ordered ZnSe₀.₅Te₀.₅ [R3m] (uniaxial strain ∥ [0001]: +2%) was studied in RPBE (remark: without LO-TO splitting), where its maximum zone-center phonon frequency (no LO-TO splitting) equals 188 cm^-1.

Li₂TaNbO₆ (lithium tantalum niobium oxide) [R3̄] was studied in SevenNet-l3i5 (machine-learned potential) (remark: without LO-TO splitting), where its maximum zone-center phonon frequency (no LO-TO splitting) equals 863 cm^-1.

Na₂Cd₃Se₄ (sodium cadmium selenide) [P4̄3m] was studied in PBEsol (remark: without LO-TO splitting), where its maximum zone-center phonon frequency (no LO-TO splitting) equals 264 cm^-1.

GeVCSn [Pmm2] was studied in PBE (remark: without LO-TO splitting), where its maximum zone-center phonon frequency (no LO-TO splitting) equals 593 cm^-1.

In2SiS [R3m] was studied in LDA (remark: without LO-TO splitting), where its maximum zone-center phonon frequency (no LO-TO splitting) equals 335 cm^-1.

Ga4Cl7 [R-3m] was studied in PET-OMAD-S (machine-learned potential) (remark: without LO-TO splitting), where its maximum zone-center phonon frequency (no LO-TO splitting) equals 378 cm^-1.

B3 ZnO ((111) in-plane biaxial strain of -1.5%, no out-of-plane cell relaxation) was studied in PET-OMat-S (machine-learned potential) (remark: without LO-TO splitting), where its maximum zone-center phonon frequency (no LO-TO splitting) equals 387 cm^-1. Experimentally, ZnO (P63mc) has a highest zone-centre phonon of 552 cm⁻¹ (the silent B1 mode, at 10 K, by inelastic neutron scattering, on a single crystal).

Within TPSS, c-Si (remark: without LO-TO splitting) is found to have a maximum zone-center phonon frequency (no LO-TO splitting) of 508 cm^-1. As measured, it has a highest zone-centre phonon of 521 cm⁻¹ (at room temperature, by Raman spectroscopy).

Within PBEsol, a sheet of Al2SeS (remark: without LO-TO splitting) is found to have a maximum zone-center phonon frequency (no LO-TO splitting) of 475 cm^-1.

Within PBEsol, AlN (aluminum nitride) [P6₃/mmc] (remark: without LO-TO splitting) is found to have a maximum zone-center phonon frequency (no LO-TO splitting) of 786 cm^-1. When AlN (F-43m) is measured, the highest zone-centre phonon is 646 cm⁻¹ (film, infrared spectroscopic ellipsometry).

Within LDA, 4H-Ge (remark: without LO-TO splitting) is found to have a maximum zone-center phonon frequency (no LO-TO splitting) of 297 cm^-1. In the lab, Ge (Fd-3m) shows a highest zone-centre phonon of 301 cm⁻¹ (Raman spectroscopy).

In₃Au₅S₄ (indium gold sulfide) [C2/m] was studied in MACE-MPA-0 (machine-learned potential) (remark: doubtful: it relaxed to a cell whose proportions differ from the given one's by over 8%; without LO-TO splitting), where its maximum zone-center phonon frequency (no LO-TO splitting) equals 366 cm^-1.

fluorite-type Ga₂Au was studied in PBEsol (remark: without LO-TO splitting), where its maximum zone-center phonon frequency (no LO-TO splitting) equals 148 cm^-1.

Within LDA, Ba₂SbTaO₆ [Fm3̄m] (remark: without LO-TO splitting) is found to have a maximum zone-center phonon frequency (no LO-TO splitting) of 801 cm^-1.

Within PBEsol, γ′-GaNi₃ (remark: without LO-TO splitting) is found to have a maximum zone-center phonon frequency (no LO-TO splitting) of 269 cm^-1.

Within MEAM (force field), hcp Fe [P6₃/mmc] (remark: without LO-TO splitting) is found to have a maximum zone-center phonon frequency (no LO-TO splitting) of 257 cm^-1.